Calculated properties

Compound & Symmetry & Case & Functional & Remark & Result & measured \\
\hline
TaPtAl & #216 & - & r2SCAN+SOC & - & calculated band gap 0.71 eV & - \\
BaIn2Ga2 & I4/mmm & at 4 GPa & MS1 & - & density of states within about 0.2 eV of the Fermi level 0.209 states/eV per atom & - \\
Sr$_{3}$As$_{2}$ & #164 & - & r2SCAN0 & doubtful: it relaxed to a cell whose proportions differ from the given one's by over 8% & calculated band gap 2.55 eV & - \\
Zr2In & P63/mmc & - & r2SCAN+D3(BJ) & - & density of states within about 0.2 eV of the Fermi level 0.983 states/eV per atom; Drude plasma energy (mean over directions) 3.909 eV; Drude plasma energy (in the basal plane) 3.003 eV; Drude plasma energy (along c) 5.272 eV; resistivity times mean free path, ρλ (mean over directions) 11.98 10⁻¹⁶ Ω m²; resistivity times mean free path, ρλ (in the basal plane) 18.77 10⁻¹⁶ Ω m² & - \\
Sc$_{2}$InN$_{3}$ & #139 & +2.25% equibiaxial strain in (001) & HLE17 & - & calculated band gap 0.98 eV & - \\
CsAg$_{2}$Cl$_{3}$ & #71 & - & HSE06 hybrid DFT & - & lattice constant a 4.512 Å; lattice constant b 5.700 Å; lattice constant c 13.67 Å; density 4.298 g/cm³; mean distance to the nearest neighbour 2.789 Å & - \\
CuGePTe & R3m & - & DFT (PBEsol) & - & bulk modulus 68 GPa & - \\
GaSb & - & under +6.75% shear between [110] and [001] & DFT (PBEsol) & without LO-TO splitting & highest zone-center phonon 222 cm⁻¹ & unstrained GaSb (zinc blende, F-43m): highest zone-centre phonon 225.6 cm⁻¹ (Raman scattering) \\
CdTl4Sb4Se & R3m & - & r2SCAN meta-GGA & without LO-TO splitting & highest zone-center phonon 159 cm⁻¹ & - \\
BaLaS$_{2}$ & #12 & - & DFT (PBEsol) & - & density of states within about 0.4 eV of the Fermi level 0.413 states/eV per atom; highest zone-centre vibration of the computed cell 245.1 cm⁻¹ & - \\
Cd$_{3}$HgS$_{2}$Se$_{2}$ & #160 & under +2.25% shear between [0001] and [11$\bar{2}$0] & HSE06 hybrid DFT & - & calculated smallest direct gap 0.977 eV; energy relative to the unstrained cell 0.647 meV/atom; shear stress 0.337 GPa & - \\
V$_{3}$SnO$_{8}$ & #71 & - & r2SCAN meta-GGA & - & magnetic moment 0.25 μB per atom & - \\
RbKH$_{2}$Cl$_{4}$ & #97 & - & DD-RSH-CAM+SOC & - & calculated smallest direct gap 9.019 eV & - \\
MgHgSi$_{2}$P$_{4}$ & #82 & - & PET-OMAD-S (machine-learned potential) & - & volume 20.8 Å³ per atom & - \\
SrMn$_{2}$Bi$_{2}$ & #139 & at 0.5 GPa & r2SCAN meta-GGA & - & lowest optical phonon at the zone centre (negative if imaginary) 58.38 cm⁻¹ & - \\
NbRh & #123 & - & PBEsol+DMFT & - & calculated band gap 0.00 eV & band gap 0 eV (L1_0, a metal, no gap) \\